1. M'-YTaO4 (P2/c), -1% biaxial strain in the (010) plane: PBEsol V/N 12.0 A^3/atom; vs experiment: unstrained YTaO4 (P2/c): volume 12.25 Å³/atom (diffraction)
2. AgCl3Na2 (Immm), +2% equibiaxial strain in (001): PET-OMat-S+D3(BJ) (machine-learned potential) V/N 21.8 A^3/atom
3. potassium arsenide (K3As) (P63/mmc): LDA V/N 33.9 A^3/atom; vs experiment: volume 36.99 Å³/atom (diffraction)
4. IrLaSr2Y (P4/mmm): HISS V/N 39.2 A^3/atom
5. InGa2AlSb4 (P3m1): HSE06 V/N 30.5 A^3/atom
6. ScAlSi (Cmcm): PET-OMat-S (machine-learned potential) V/N 17.4 A^3/atom
7. Cr2Mn3Al (P4/mmm): MACE-MPA-0 (machine-learned potential) V/N 11.8 A^3/atom
8. MgPb2SSe2 (Imm2), +0.75% [100] uniaxial strain: TM V/N 25.1 A^3/atom
9. Pb3Te4Zn (C2/m): PBEsol V/N 30.4 A^3/atom
10. AlGa2N4Sc (P-42m): PBEsol V/N 11.8 A^3/atom
11. MgCaScIn (F-43m): HSE06 V/N 25.4 A^3/atom
12. AlInS4Zn (I-4), +1.5% equibiaxial strain in (100): HSE06 V/N 23.3 A^3/atom
13. Pb3SnTe4 (P4/mmm): vdW-DF V/N 37.7 A^3/atom
14. La2SeSn (P4/mmm): MACE-MPA-0 (machine-learned potential) V/N 32.2 A^3/atom
15. Ir2Si (Fm-3m): PBEsol V/N 14.6 A^3/atom
16. Cs2F5MoO (I4mm): PBEsol V/N 20.8 A^3/atom